DFT results

With anisotropic Eliashberg theory in r2SCAN, we obtain for ErNb3C4 (erbium niobium carbide) (No. 166) a superconducting transition temperature from anisotropic Eliashberg theory with the r2SCAN functional of 15.7 K.
With anisotropic Eliashberg theory in r2SCAN, we obtain for Li2PdAs2 (lithium palladium arsenide) (No. 141) a superconducting transition temperature from anisotropic Eliashberg theory with the r2SCAN functional of 2.4 K.
With anisotropic Eliashberg theory in r2SCAN, we obtain for OsRhAs2 (osmium rhodium arsenide) (No. 11) a superconducting transition temperature from anisotropic Eliashberg theory with the r2SCAN functional of 3.1 K.
Calculations on cubic Laves phase Pt2La with anisotropic Eliashberg theory in r2SCAN yield a superconducting transition temperature from anisotropic Eliashberg theory with the r2SCAN functional of 0.0 K. As measured, it has a superconducting temperature of 0.46 K.
Calculations on Sr2RhIr4B4 (strontium rhodium iridium boride) (No. 69) with anisotropic Eliashberg theory in r2SCAN yield a superconducting transition temperature from anisotropic Eliashberg theory with the r2SCAN functional of 10.3 K.
With anisotropic Eliashberg theory in r2SCAN, we obtain for the Be-Al compound BeAl3 (No. 221) a superconducting transition temperature from anisotropic Eliashberg theory with the r2SCAN functional of 5.2 K.
Calculations on the Li-Sn compound LiSn (No. 199) with anisotropic Eliashberg theory in r2SCAN yield a superconducting transition temperature from anisotropic Eliashberg theory with the r2SCAN functional of 2.5 K.
Calculations on PdH (palladium hydride) (No. 216) with anisotropic Eliashberg theory in r2SCAN yield a superconducting transition temperature from anisotropic Eliashberg theory with the r2SCAN functional of 0.3 K. Experiment gives PdH (Fm-3m) a superconducting temperature of 8.8 K.
With anisotropic Eliashberg theory in r2SCAN, we obtain for ScTi2AlC (scandium titanium aluminum carbide) (No. 127) a superconducting transition temperature from anisotropic Eliashberg theory with the r2SCAN functional of 0.2 K.
With anisotropic Eliashberg theory in r2SCAN, we obtain for TiTcSb (titanium technetium antimonide) (No. 139) a superconducting transition temperature from anisotropic Eliashberg theory with the r2SCAN functional of 3.0 K.
Calculations on Na2PdH3 (sodium palladium hydride) (No. 71) with anisotropic Eliashberg theory in r2SCAN yield a superconducting transition temperature from anisotropic Eliashberg theory with the r2SCAN functional of 3.3 K.
With anisotropic Eliashberg theory in r2SCAN, we obtain for Ca2C (calcium carbide) (No. 123) a superconducting transition temperature from anisotropic Eliashberg theory with the r2SCAN functional of 0.0 K.
With anisotropic Eliashberg theory in r2SCAN, we obtain for the Mo-Be-Ga compound MoBeGa2 (No. 139) a superconducting transition temperature from anisotropic Eliashberg theory with the r2SCAN functional of 0.0 K.
Calculations on the Th-Pb compound Th2Pb (No. 140) with anisotropic Eliashberg theory in r2SCAN yield a superconducting transition temperature from anisotropic Eliashberg theory with the r2SCAN functional of 0.0 K.
With anisotropic Eliashberg theory in r2SCAN, we obtain for Nb4CoGe (P4/mcc) a superconducting transition temperature from anisotropic Eliashberg theory with the r2SCAN functional of 4.0 K.
Calculations on the La-Dy-Al-Sn compound La10Dy2Al3Sn (No. 123) with anisotropic Eliashberg theory in r2SCAN yield a superconducting transition temperature from anisotropic Eliashberg theory with the r2SCAN functional of 10.2 K.